{"formula": "Bi6Ti3O14Te", "sg": "Pnc2, No. 30", "xc": "r²SCAN", "mean atomic volume [Å³ per atom]": 14.5}
{"formula": "Ba2DyBiO6", "sg": "R-3, No. 148", "xc": "HSE", "mean atomic volume [Å³ per atom]": 15.7, "experimental value": "Ba2DyBiO6 (Fm-3m): volume 15.81 Å³/atom (diffraction)"}
{"formula": "In2TeS4", "sg": "I4/m", "xc": "r2SCAN+rVV10", "mean atomic volume [Å³ per atom]": 25.6}
{"formula": "NaNi2O4", "sg": "P2_1/m, No. 11", "xc": "r2SCAN+U", "mean atomic volume [Å³ per atom]": 11.0}
{"formula": "FeNiP6", "sg": "C2/m", "xc": "r²SCAN", "mean atomic volume [Å³ per atom]": 14.4}
{"formula": "germanium phosphide", "sg": "Fm-3m, No. 225", "xc": "r²SCAN", "mean atomic volume [Å³ per atom]": 17.1, "experimental value": "GeP (C2/m): volume 20.75 Å³/atom (90 K, diffraction)"}
{"formula": "Ta5Re4Ni", "sg": "P4/m, No. 83", "xc": "r²SCAN", "mean atomic volume [Å³ per atom]": 15.9}
{"formula": "Ti2Be2C3", "sg": "P-3m1, No. 164", "xc": "r²SCAN", "mean atomic volume [Å³ per atom]": 8.7}